{"compound": "La₂AlGaO₆", "space_group": "No. 148", "system": "5 GPa", "method": "PBE", "lattice constant a [Å]": 5.455, "lattice constant c [Å]": 13.20, "density [g/cm³]": 6.888, "mean distance to the nearest neighbour [Å]": 2.018, "shortest distance from Ga to its first shell of neighbours [Å]": 1.983, "longest distance from Ga to its first shell of neighbours [Å]": 1.983}
{"compound": "MoHfP2", "space_group": "P-3m1", "system": "+3.6% uniaxial strain along [11-20]", "method": "PBE", "lattice constant a [Å]": 3.334, "lattice constant c [Å]": 6.671, "density [g/cm³]": 8.529, "mean distance to the nearest neighbour [Å]": 2.523, "shortest distance from Mo to its first shell of neighbours [Å]": 2.490, "longest distance from Mo to its first shell of neighbours [Å]": 2.505}
{"compound": "gallium phosphide", "space_group": "No. 166", "system": "under biaxial strain of +1.5% in the (0001) plane", "method": "PBEsol", "lattice constant a [Å]": 3.885, "lattice constant c [Å]": 18.98, "density [g/cm³]": 4.045, "mean distance to the nearest neighbour [Å]": 2.300, "shortest distance from Ga to its first shell of neighbours [Å]": 2.393, "longest distance from Ga to its first shell of neighbours [Å]": 2.451, "measured": "unstrained GaP (zinc blende, F-43m): density 4.1 g/cm³ (direct measurement)"}
{"compound": "Hg4SeTe2S", "space_group": "Aem2", "system": "-2.25% biaxial strain in the (001) plane", "method": "PBEsol", "lattice constant a [Å]": 8.676, "lattice constant b [Å]": 8.652, "lattice constant c [Å]": 12.92, "density [g/cm³]": 8.002, "mean distance to the nearest neighbour [Å]": 2.637, "shortest distance from Te to its first shell of neighbours [Å]": 2.790}
{"compound": "C40 HfSn₂", "system": "under biaxial strain of +1.2% in the (0001) plane", "method": "r2SCAN", "lattice constant a [Å]": 5.578, "lattice constant c [Å]": 7.594, "density [g/cm³]": 10.13, "mean distance to the nearest neighbour [Å]": 2.998, "shortest distance from Sn to its first shell of neighbours [Å]": 2.998, "longest distance from Sn to its first shell of neighbours [Å]": 3.237, "measured": "unstrained HfSn2 (P6422): a = 5.482, c = 7.611 Å (polycrystal, powder X-ray diffraction)"}
{"compound": "Al₂NAs", "space_group": "No. 31", "system": "uniaxial strain ∥ [100]: +1%", "method": "LDA", "lattice constant a [Å]": 3.479, "lattice constant b [Å]": 7.364, "lattice constant c [Å]": 4.700, "density [g/cm³]": 3.941, "mean distance to the nearest neighbour [Å]": 2.022, "shortest distance from Al to its first shell of neighbours [Å]": 1.901}
{"compound": "SnGe₂SeTe₂", "space_group": "No. 8", "method": "PBE", "lattice constant a [Å]": 14.20, "lattice constant b [Å]": 4.244, "lattice constant c [Å]": 6.100, "density [g/cm³]": 5.865, "mean distance to the nearest neighbour [Å]": 2.822, "β of the conventional cell [°]": 112.9}
{"compound": "KLaSn₂O₆", "space_group": "No. 123", "system": "uniaxial strain ∥ [001]: -3%", "method": "PBEsol", "lattice constant a [Å]": 4.079, "lattice constant c [Å]": 7.931, "density [g/cm³]": 6.436, "mean distance to the nearest neighbour [Å]": 2.167, "shortest distance from La to its first shell of neighbours [Å]": 2.669, "longest distance from La to its first shell of neighbours [Å]": 2.884}
{"compound": "Ta₃Mo₃N₄", "space_group": "No. 99", "method": "PBEsol", "lattice constant a [Å]": 3.020, "lattice constant c [Å]": 12.52, "density [g/cm³]": 12.90, "mean distance to the nearest neighbour [Å]": 2.158, "shortest distance from Mo to its first shell of neighbours [Å]": 2.117, "longest distance from Mo to its first shell of neighbours [Å]": 2.225}
{"compound": "PbSnP₂", "space_group": "No. 160", "method": "PBE+D3(BJ)", "lattice constant a [Å]": 4.019, "lattice constant c [Å]": 26.16, "density [g/cm³]": 5.280, "mean distance to the nearest neighbour [Å]": 2.561, "shortest distance from P to its first shell of neighbours [Å]": 2.487, "longest distance from P to its first shell of neighbours [Å]": 2.698}
{"compound": "PdNi₂", "space_group": "No. 194", "system": "5 GPa", "method": "PBEsol", "lattice constant a [Å]": 4.098, "lattice constant c [Å]": 4.892, "density [g/cm³]": 10.45, "mean distance to the nearest neighbour [Å]": 2.393, "shortest distance from Pd to its first shell of neighbours [Å]": 2.366, "longest distance from Pd to its first shell of neighbours [Å]": 2.663}
{"compound": "Co₃AuSi₆", "space_group": "No. 166", "method": "PBE", "lattice constant a [Å]": 3.705, "lattice constant c [Å]": 34.66}